First-principles data

bismuth nickel selenide BiNiSe (space group P2₁3), species: O2 by r²SCAN+rVV10 -> energy release (−ΔE) on reactive uptake of O₂ 4.81 eV per molecule, O₂ uptake by weight in the first reaction step 0.8 %
K3SbS4 (space group I-43m) by HSE06 -> highest zone-centre vibrational wavenumber from HSE06, excluding the LO shift 371 cm⁻¹, HSE06-calculated scattering efficiency S of the strongest Raman band in the 150–450 cm⁻¹ region 674.9 10⁻⁹ per cm and steradian, sum of HSE06 scattering efficiencies of all Raman peaks from 150 to 450 cm⁻¹ excluding longitudinal optical phonons 1187.5 10⁻⁹ per cm and steradian, area of the most intense Raman band in the 150–450 cm⁻¹ range as a percentage of the full-spectrum area (HSE06) 52 %, HSE06 frequency of the most intense Raman mode in the 150–450 cm⁻¹ range 358 cm⁻¹ [measured: K3SbS4 (Cmc21): highest zone-centre phonon 390 cm⁻¹ (powder, Raman)]
intermetallic ReRu₃(202̄1) surface (space group P6₃/mmc) by r2SCAN -> workfunction 4.92 eV
intermetallic Mn₂Co₃Al(131) surface (space group Cmmm) by r2SCAN -> workfunction 4.62 eV
Pr2MnZrO6 (space group P21/c) by r²SCAN+U -> shear modulus of elasticity 64 GPa, tensile modulus 169 GPa
vanadium gallium carbide V₅Ga₂C₃ (space group R3̄m) by r²SCAN, from the Fermi surface -> mean plasma frequency 3.50 eV
Zn₄Se₃S (space group P4̄3m), temperature: 300, grain: 20, mass of: S, mass: 16.0 by Boltzmann equation in the hybrid HSE06, with S's mass set to 16 -> average lattice thermal conductivity at room temperature from the Boltzmann transport equation (HSE06, mass of one element changed) 16.32 W/(m·K), κL along the highest-κL direction with one element's mass modified (BTE, HSE06, 300 K) 16.32 W/(m·K), lowest directional κL at room temperature from the HSE06 phonon Boltzmann transport equation with one element's mass modified 16.32 W/(m·K), lattice thermal conductivity anisotropy ratio κ_max/κ_min at room temperature (BTE, HSE06, one element's mass changed) 1.00, average isotopically pure lattice thermal conductivity at room temperature (BTE, HSE06, atomic mass of one element changed) 17.28 W/(m·K), average phonon linewidth-to-frequency ratio at room temperature from the HSE06 Boltzmann transport equation with the mass of one element altered 0.84 %
intermetallic Sr₄Zn (space group Cmcm) by r2SCAN -> formation energy from the elements -0.08 eV atom⁻¹